We ran GFN1-xTB (tight binding) on a nanosheet of ordered W0.5Mo0.5Se2 (biaxial in-plane strain ε = +2%) and found that its effective mass of electrons is 0.52 m_e.

When K2CdSiSe4 (I-4) is calculated with PBE (remark: doubtful), the directional harmonic mean hole mass ⟨1/m_h*⟩⁻¹ is 1.842 m_e.

When Fe3Si (Pm-3n) is calculated with PET-OMat-S (machine-learned potential), the average volume per atom is 11 A^3/atom. In experiments on Fe3Si (Fm-3m), the volume is 11.24 Å³/atom (diffraction).

When CoZnO2 (cobalt zinc oxide) (R-3m) (initial space group R-3m) is calculated with PW91 (remark: not the ground state), the net spin moment is 0.8 Bohr magnetons per atom.

When W (Im-3m) (+1.5% biaxial strain in the (110) plane, other dimensions held) is calculated with GFN1-xTB (tight binding), the E_strained − E_unstrained is 15.30 meV/atom and the average in-plane stress (σ_xx + σ_yy)/2 (tensile > 0) is 8.849 GPa.

We ran PBEsol on NbWAsP3 (Cm) (+1.2% biaxial strain in the (001) plane) and found that its unit-cell edge length a is 8.896 Å, its b lattice parameter is 3.260 Å, its cell length c is 7.509 Å, its density is 7.819 g/cc, its avg. NN distance r_NN is 2.453 Å and its minimum distance from As to its nearest neighbors is 2.589 Å.

When ordered Mo0.5W0.5SSe (P-6m2) is calculated with LAK (remark: doubtful), the effective mass of electrons is 0.51 m_e.

When SnSi4Ge5 (Cm) (+3.6% biaxial strain in the (010) plane) is calculated with PBE, the average volume per atom is 25 A^3/atom.

When a nanosheet of GeSe (biaxial in-plane strain ε = +1%) is calculated with PET-OMAD-S (machine-learned potential), the E_strained − E_unstrained is 1.579 meV/atom and the mean in-plane 2D stress (positive = tensile) is 0.611 N/m.

When intermetallic Ti4Ru5Ni (P4/mmm) is calculated with PBE (remark: doubtful: it includes the strain energy of another functional's geometry), the ΔE_f is -0.5 eV per atom.

When ZnCdSSe (Pm) (+2% uniaxial strain along [010], other dimensions held) is calculated with PBE, the directional harmonic mean hole mass ⟨1/m_h*⟩⁻¹ is 0.241 m_e, the E_strained − E_unstrained is 2.302 meV/atom and the uniaxial stress (tension positive) is 1.704 GPa.

When B12PbSn (P4/mmm) (at 6 GPa) is calculated with PBE, the theoretical smallest direct gap is 0.876 eV.

When PtNi3GeSi (P3m1) is calculated with SevenNet-l3i5 (machine-learned potential), the average volume per atom is 13 A^3/atom.

When YAlO3 (yttrium aluminum oxide) (Imma) is calculated with PBEsol (remark: without LO-TO splitting), the highest-frequency Γ mode without LO–TO splitting is 760 cm-1.

We ran PBE on Ga2PBr (P4/mmm) and found that its average volume per atom is 22 A^3/atom.

We ran LAK on WSSe (R3m) and found that its theoretical energy band gap is 1.0 eV. In experiments on WSSe (R3m), the optical gap is 1.84 eV (film, 1 layer, photoluminescence band centre).

When cubic perovskite PbSnO3 (Pm-3m) (at 6 GPa) is calculated with LDA, the theoretical energy band gap is 1.0 eV. As measured, PbSnO3 (Fd-3m) at ambient pressure has a band gap of 2.8 eV (powder, UV-vis diffuse reflectance).

We ran EAM (force field) on intermetallic Ti3Mo3Cu7 (R3m) and found that its Voigt–Reuss–Hill shear modulus is 56.85 GPa, its Young's modulus (Voigt–Reuss–Hill average) is 150.4 GPa, its elastic tensor component C11 is 242.0 GPa, its elastic tensor component C12 is 108.7 GPa, its elastic tensor component C13 is 87.18 GPa and its elastic tensor component C33 is 225.9 GPa.

When Zr2GeO3 (P-6m2) is calculated with PBEsol, the average volume per atom is 13 A^3/atom.

When naquite (FeSi) (at 2 GPa) is calculated with PBE, the average volume per atom is 11 A^3/atom.

When Ti3C2Si MAX phase ((0001) plane strained biaxially by +0.8%) is calculated with PBE, the out-of-plane strain normal to (0001) is -0.454 %.

When TaSiC2 (P-4m2) is calculated with PBE, the lowest q = 0 optical phonon frequency ν_opt (minus sign if imaginary) is 191.2 cm-1.

We ran PBE+D3(BJ) on AlB5N6 (P-62m) (at 1.5 GPa) and found that its unit-cell edge length a is 4.521 Å, its cell length c is 6.180 Å, its density is 2.506 g/cc, its avg. NN distance r_NN is 1.485 Å, its minimum distance from B to its nearest neighbors is 1.410 Å and its longest center-to-vertex distance in the B coordination polyhedron is 1.508 Å.

We ran vdW-DF-C09 on ordered In0.5Ga0.5N (Ima2) (remark: doubtful: it includes the strain energy of another functional's geometry) and found that its energy relative to the R3m ordering is -13.45 meV/atom.

When NbTe2 (niobium telluride) (P63/mmc) is calculated with PBE+D3(BJ), the average volume per atom is 25 A^3/atom. Experiment gives NbTe2 (C2/m) a volume of 26.20 Å³/atom (diffraction).

We ran r²SCAN on In3GaN3As (P3m1) (+4.5% [0001]/[11-20] shear strain) and found that its lowest q = 0 optical phonon frequency ν_opt (minus sign if imaginary) is 36.81 cm-1.

When Nd3Ni2Al2Ge (neodymium nickel aluminum germanide) (Cmcm) is calculated with PBE, the unit-cell edge length a is 4.208 Å, the b lattice parameter is 10.83 Å and the cell length c is 15.02 Å.

We ran PBE on Na2CO3 (P63/mmc) (+3% biaxial strain in the (0001) plane) and found that its E_strained − E_unstrained is 7.627 meV/atom and its average in-plane stress (σ_xx + σ_yy)/2 (tensile > 0) is 3.218 GPa.

When V2Mn9FeO16 (vanadium manganese iron oxide) (C2/m) is calculated with r²SCAN, the net spin moment is 0.4 Bohr magnetons per atom.

When Cu2AlGaS4 (I-4) (-2% biaxial strain in the (001) plane) is calculated with PET-OMAD-S (machine-learned potential), the E_strained − E_unstrained is 4.159 meV/atom and the average in-plane stress (σ_xx + σ_yy)/2 (tensile > 0) is -1.858 GPa.

We ran PBEsol on intermetallic MnCoPtPd (Pmmm) (constrained to the MnCoPtNi lattice) and found that its avg. NN distance r_NN is 2.543 Å and its average of the 12 shortest interatomic distances from the Pd site is 2.560 Å.

We ran PBEsol on BaCuTeF (P4/nmm) (remark: doubtful) and found that its static dielectric constant κ is 14.